revTPSS predicts that a neutral vacancy on the Ti sublattice (next to 2 C and 4 N) in Ti3CN2 in P21/m (24-site supercell) has a density of states within about 0.4 eV of the Fermi energy of 0.236 states/eV per atom.
GGA-PBEsol gives a (110) film of sodium lanthanum oxide (NaLaO2) (with a thickness of about 8 Å) an E_vac − E_VBM of 3.42 eV.
SCAN predicts that the In3Ga2As3Sb2 (11-20) surface in R3m (film 4.4 angstroms in thickness) has an E_vac − E_VBM of 5.20 eV.
rev-vdW-DF2 gives the B1 yttrium antimonide (110) surface (film 10.8 angstroms in thickness) (remark: doubtful: it includes the strain energy of another functional's geometry) a surface formation energy of 1.25 J/m².
As measured, LiCl (Fm-3m) has a formation enthalpy of -405 kJ/mol, or -2.1 eV/atom (298 K). SevenNet-0 (machine-learned potential) gives rock-salt LiCl in Fm-3m an enthalpy of formation of -1.87 eV/atom.
MACE-MPA-0 (machine-learned potential) gives Sn at the In position in ScInAlN3 in P3m1 (1 of 4 replaced) an energy of substitution of 0.68 eV.
r²SCAN gives a neutral H vacancy in rock-salt RbH in Fm-3m (32-atom cell) a cell spin magnetic moment of 1 Bohr magnetons and a maximum site-projected spin moment of 0.016 Bohr magnetons.
Measurements on MgSnN2 (alloy, Fm-3m) find a band gap of 2.3 eV. r²SCAN predicts that MgSnN2 in R3m (remark: doubtful: the gap is so narrow that the bands may be crossed or inverted) has a calculated band gap E_g of 0.14 eV.
LDA predicts that a sheet of indium(I) iodide (InI) has an E_vac − E_VBM of 4.87 eV.
r²SCAN gives the (10-10) surface of HfNbAlC in P-3m1 (11.1 Å film) (remark: doubtful: it includes the strain energy of another functional's geometry) a surface formation energy of 2.74 J/m².
r²SCAN gives CaCuPt4 in Cmmm a V/N of 17.5 A^3/atom.
GGA-PBE gives the (100) face of zirconium germanate (ZrGeO4) in I-4m2 (film 5.7 angstroms in thickness) an E_vac − E_CBM of 3.64 eV.
As measured, the (110) surface of InSb (F-43m) has an ionisation energy of 4.77 eV (single crystal, (110) face, photoelectric threshold). LDA predicts that the zinc-blende indium(III) antimonide (110) surface (film 18.2 angstroms in thickness) has an E_vac − E_VBM of 4.66 eV.
PBE+D3 predicts that a neutral vacancy on the N sublattice (next to 2 Al and 2 Ga) in InGa3Al2N6 in Cm (36-atom supercell, referenced to the pure elements) (remark: doubtful: it includes the strain energy of another functional's geometry) has a defect formation enthalpy ΔH_f of 4.77 eV.
WC gives Na at the Hf position in HfTiN in Cmmm (1 of 8 replaced) (remark: doubtful: it includes the strain energy of another functional's geometry) an energy of substitution of 3.29 eV.
When LiGeNbO5 (Pnma) is measured, the volume is 12.18 Å³/atom (diffraction). SevenNet-l3i5 (machine-learned potential) predicts that LiGeNbO5 in Pnma has a V/N of 12.8 A^3/atom.
revPBE gives the (111) surface of K2MoCl6 in Fm-3m (16.8 Å film) a work function Φ of 5.02 eV.
r²SCAN predicts that Rb2FBr in P4/mbm has an enthalpy of formation of -2.39 eV/atom.
HSE06@PBE predicts that a sheet of zinc tungstate (ZnWO4) in C2/c (2-layer stack) has an E_vac − E_VBM of 8.91 eV.
GGA-PBEsol predicts that the CoPdNi (11-20) surface in P3m1 (film 5.2 angstroms in thickness) has a surface formation energy of 2.17 J/m².
As measured, Co (Fm-3m) has a saturation moment per atom of 1.7 μB (fcc, bulk phase value). GGA-PBEsol predicts that Co in Fm-3m has a net magnetization of 1.60 μB/atom.
GGA-PBEsol gives the (010) surface of MoGeSi in P21/m (6.8 Å film) (remark: doubtful: it includes the strain energy of another functional's geometry) a surface formation energy of 2.20 J/m².
r2SCAN+D3(BJ)-ATM predicts that N at the O position in thorium oxide (ThO2) in I4/mmm (-2% (001) epitaxial strain, dopant fraction 1/16) has a cell spin magnetic moment of 1 Bohr magnetons and a maximum site-projected spin moment of 0.619 Bohr magnetons.
GGA-PBEsol gives the (110) face of tantalum metal (Ta) in Im-3m (film 7.0 angstroms in thickness) an average nearest-neighbor distance ⟨d_NN⟩ of 2.782 Å, a film thickness measured between the outermost atomic centers of 4.493 Å and a smallest interatomic separation of 2.782 Å.
vdW-DF-cx predicts that FeCo3 in Pm-3m has a density of states within about 0.2 eV of the Fermi energy of 1.110 states/eV per atom, a Fermi velocity averaged over the Fermi surface of 2.929 10⁵ m/s, a degree of spin polarisation around E_F of -62.42 % and a maximum site-projected spin moment of 2.524 Bohr magnetons.
r²SCAN predicts that the BaCr2As2 (101) surface in I4/mmm (film 3.8 angstroms in thickness) (remark: not the ground state; doubtful) has a work function Φ of 3.93 eV.
GGA-PBE predicts that the (010) surface of Ta3CN2 in Amm2 (18.3 Å film) has a density of states within about 0.2 eV of the Fermi energy of 0.347 states/eV per atom.
GGA-PBEsol predicts that a (110) film of CuSn4 (with a thickness of about 8 Å) (remark: doubtful) has a density of states within about 0.2 eV of the Fermi energy of 0.401 states/eV per atom.
r²SCAN predicts that the scheelite-type yttrium orthovanadate (001) surface in I41/a (film 11.1 angstroms in thickness) has an E_vac − E_CBM of 4.50 eV.
r²SCAN predicts that the TiNiSi2 (100) surface in Pmn21 (film 7.6 angstroms in thickness) has a work function Φ of 4.34 eV.
PBE+D3(BJ) gives neutral Te on the Bi site in a sheet of BiSbTe3 (20-site supercell) (remark: doubtful) a work function Φ of 4.59 eV.
Experimentally, bulk SnO (P4/nmm) has a smallest direct gap of 2.27 eV. optB88-vdW gives a sheet of stannous oxide (SnO) in Pnma (2-layer stack) a calculated minimum direct band gap of 2.584 eV.